LiRhSe2 (P-3m1, trigonal) | PBEsol | ρ_calc: 6.35 g/cm^3
Li2TiV2O5 (C2/m, monoclinic) | r2SCAN | max. atomic moment: 1.87 μB | saturation magnetic polarisation J_s: 0.00 T | energy gain of the FM state over the most stable alternative spin configuration: -265 meV per magnetic atom
PdSeO3 (C2/m, monoclinic) | HSE06+D3 | magnetic moment: 0.00 Bohr magnetons per atom
C3N2S6 (P1) | HSE06 | computed minimum direct band gap: 1.68 eV
RbMn2Cl5 (P6/mmm, hexagonal) | r²SCAN+U | formation energy per atom: -1.54 eV per atom
Li2CaCrO4 (I-42m, tetragonal) | r²SCAN+U | max. atomic moment: 1.54 μB | saturation magnetic polarisation J_s: 0.00 T | energy gain of the FM state over the most stable alternative spin configuration: -2 meV per magnetic atom
Mn3Ga (Pm-3m) | r2SCAN (remark: the magnetic order is undecided) | max. atomic moment: 3.63 μB | saturation magnetic polarisation J_s: 0.00 T | modulus of the electron spin polarization P(E_F): 0.0 % | energy gain of the FM state over the most stable alternative spin configuration: -69 meV per magnetic atom; vs lab value: Mn3Ga (D0_22, I4/mmm): ordered moment = 3.29 μB (for Mn, 2b site, total magnitude, tilted 21 deg from c-axis, neutron diffraction), saturation magnetisation = 0.23 T (298 K)
CaSc4Si3 (Cmcm, orthorhombic) | PBE | computed band gap: 0.00 eV
BaSiB2Te6 (P1) | HSEsol | V/N: 28.0 Å³/atom
Mn2BiSb (P63/mmc) | r2SCAN | V/N: 23.5 Å³/atom
NiAs-type CoSe, j: 0.44, double counting: fixed, kelvin: 600 | PBEsol+DMFT at 600 K with J = 0.44 eV and a fixed double counting | magnetic-ion character at the poorer band edge in DMFT, set to 0 if gapless or if a wide band determines the gap: 0.0 %
CaTi2O4-type FeCr2O4 | r²SCAN+U | spin polarisation of the current along its most favourable direction: 0.0 % | max. AM spin splitting: 0.00 eV | average altermagnetic spin splitting: 0.000 eV | energy of the lowest non-altermagnetic order relative to the lowest altermagnetic order: -34.2 meV per magnetic atom
HfTaC (P3m1) | rev-vdW-DF2 | magnetic moment: 0.00 Bohr magnetons per atom
La2CoFeO6 (R-3) | r2SCAN | magnetic moment: 0.50 Bohr magnetons per atom
MnNi6Al (Fm-3m, cubic) | r2SCAN | G: 98 GPa | E: 251 GPa
TlPd2Se3 (P-3m1, trigonal) | a Pourbaix diagram (r²SCAN, with tabulated energies of ions and oxides) | fraction of non-O, non-H atoms dissolved or released as gas at pH 1 and 0.8 V: 67 % | Pilling–Bedworth ratio for the O-containing solids formed at pH 1 and 0.8 V: 0.4 | aqueous decomposition free energy ΔG_pbx at 0.8 V and pH 1: 0.18 eV per atom
Tl5InS3 (P3, trigonal) | r²SCAN+rVV10 | V/N: 29.1 Å³/atom
Na2BiO3 (C2) | r2SCAN | bulk modulus B_0: 68 GPa
Bi2IrI3 (C2/m, monoclinic) | r²SCAN+rVV10 | ρ_calc: 8.13 g/cm^3 | decomposition energy (negative if stable): 157 meV/atom | crystal binding energy relative to isolated atoms: 3.04 eV per atom
CaLaAu2Ge2 (P-6m2, hexagonal) | r2SCAN | ρ_calc: 8.75 g/cm^3 | decomposition energy (negative if stable): 23 meV/atom | crystal binding energy relative to isolated atoms: 4.30 eV per atom | N(E_F): 0.52 per eV per atom
Be11C4N2 (R-3m) | diffusion Monte Carlo on cohesion (with LDA's fixed nodes) | atomisation energy per atom calculated with diffusion QMC: 5.03 eV per atom
LaAlO3 (I4/mcm, tetragonal) | PBE | ρ_calc: 6.37 g/cm^3 | decomposition energy (negative if stable): -21 meV/atom | crystal binding energy relative to isolated atoms: 6.68 eV per atom; vs lab value: LaAlO3 (rhombohedral perovskite, R-3c): density = 6.51 g/cm³
RbKMgF4 (P-6, hexagonal) | PBE0 | computed minimum direct band gap: 8.97 eV | ρ_calc: 3.12 g/cm^3 | decomposition energy (negative if stable): 81 meV/atom
Bi2Mn5O12 (R-3, rhombohedral) | r2SCAN | formation energy per atom: -1.80 eV per atom
Zn3H2Cl4 (Fdd2, orthorhombic) | HSE06 | computed minimum direct band gap: 6.17 eV
TlMnF4 (C2/c, monoclinic) | r²SCAN+U+rVV10 | formation energy per atom: -2.57 eV per atom
W3S14 (C2, monoclinic), spin polarisation off | r²SCAN+rVV10 | ρ_calc: 4.11 g/cm^3 | crystal binding energy relative to isolated atoms: 4.45 eV per atom
LaNi2Sn2 (P4/nmm, tetragonal) | PBE | formation energy per atom: -0.56 eV per atom
Be2MnO4 (Cmmm, orthorhombic) | r²SCAN+U | max. atomic moment: 2.55 μB | saturation magnetic polarisation J_s: 0.00 T | energy gain of the FM state over the most stable alternative spin configuration: -19 meV per magnetic atom
LiLaS2 (P3m1, trigonal) | r2SCAN | ρ_calc: 3.40 g/cm^3 | decomposition energy (negative if stable): 69 meV/atom | crystal binding energy relative to isolated atoms: 4.93 eV per atom
SiTe (Fm-3m) | PBE | V/N: 24.4 Å³/atom
CsAuHg (P4/nmm, tetragonal) | r2SCAN | computed band gap: 0.28 eV